DFT results

Within PBEsol, Mg4OSe3 (space group R3m) is found to have a volume of 22.3 Å³ per atom.

Within PET-OMat-S (machine-learned potential), Pd2Ir2GeSi (space group P-6m2) is found to have a volume of 14.5 Å³ per atom.

Within optB88-vdW, 2H-tungsten(IV) selenide (biaxially strained by +3.6% in the (0001) plane) is found to have a volume of 22.6 Å³ per atom. Experimentally, unstrained WSe2 (P63/mmc) has a volume of 20.26 Å³/atom (diffraction).

WZ indium monoarsenide (biaxially strained by +1% in the (0001) plane) was studied in PBE, where its volume equals 30.1 Å³ per atom. In experiments on unstrained InAs (F-43m), the volume is 27.79 Å³/atom (diffraction).

GeSnO3 (space group Pm-3m) was studied in r²SCAN, where its volume equals 12.9 Å³ per atom.

wurtzite aluminium antimonide (space group P63mc) (biaxially strained by +1.6% in the (0001) plane) was studied in r²SCAN, where its volume equals 30.3 Å³ per atom. In the lab, unstrained AlSb (F-43m) shows a volume of 28.86 Å³/atom (diffraction).

Within GFN1-xTB (tight binding), Si2GeN4 (space group P21/m) (-2% uniaxial strain along [100]) is found to have a volume of 11.7 Å³ per atom.

Within r²SCAN, CdPbSeTe (space group R3m) is found to have a volume of 36.6 Å³ per atom.